formula	symmetry	system	method	result	experiment
MnCo2Pt5Ni2	P2/m	-	DFT-PBEsol	net magnetic moment μ 1.04 μB/atom	-
BaHfN2O8	No. 147	-	MACE-MPA-0 (machine-learned potential)	elastic constant C44 29.13 GPa; Poisson's ratio (Hill) 0.222; longitudinal wave speed c_L in a polycrystal 4.441 km s⁻¹; transverse acoustic velocity v_T in polycrystalline form 2.655 km s⁻¹; Debye temperature Θ_D from the average sound velocity 372.6 K	-
Sc2S3	No. 70	-	DFT-r2SCAN	average volume per atom 21.4 Å³ per atom	-
TeAsI	C2	-	rev-vdW-DF2	average volume per atom 32.6 Å³ per atom	-
TeO2	Ima2	-	Hartree-Fock	calculated energy gap 10.68 eV	TeO2 (P41212): band gap 3.58 eV (powder, 295 K, diffuse reflectance)
KTlI2	No. 166	at 8 gigapascals	DFT-r2SCAN	average volume per atom 33.1 Å³ per atom	-
In2Ga5P6Sb	No. 160	(0001) biaxial strain, ε = +2.25%	evGW0@r2SCAN	calculated energy gap 0.87 eV	-
Ti2Mn2Ir2GaAl	No. 115	-	PET-OMat-S (machine-learned potential)	compression modulus 212 GPa	-
ordered In0.75Ga0.25Sb	No. 121	uniaxial strain ∥ [110]: -1%	PET-MAD-S 1.6 (machine-learned potential)	average volume per atom 33.2 Å³ per atom	-
AlSe2	No. 205	-	HSE06+D3(BJ)	calculated energy gap 0.00 eV	-
InLiO	No. 47	at 2.5 gigapascals	SevenNet-l3i5 (machine-learned potential)	average volume per atom 13.1 Å³ per atom	-
KLiSn4Cl10	No. 97	-	optB88-vdW	average volume per atom 27.0 Å³ per atom	-